First-principles data

formula & space group & system & experiment & method & remark & result \\
\hline
Hf$_5$CrN$_6$ & C2/m, #12 & - & - & GGA-PBEsol & not the ground state; doubtful & electronic density of states near the Fermi level (within about 0.4 eV) 0.402 states/eV per atom; largest single-site spin moment (m$_{max}$) 2.002 μ_B \\
Mg$_4$ZnSeTe$_4$ & I$\bar{4}$m2, #119 & - & - & GGA-PBEsol & - & K$_0$ 41 GPa \\
HfSe3 & Cmcm & +1% biaxial strain in the (010) plane & unstrained HfSe3 (P21/m): band gap 1.02 eV & HSE06+D3 & - & calculated bandgap energy 0.98 eV \\
BaSnO$_3$ & R$\bar{3}$, #148 & pressure: 15 GPa & BaSnO3 (perovskite, Pm-3m) at ambient pressure: band gap 3.1 eV & GGA-PBEsol & - & calculated bandgap energy 3.07 eV \\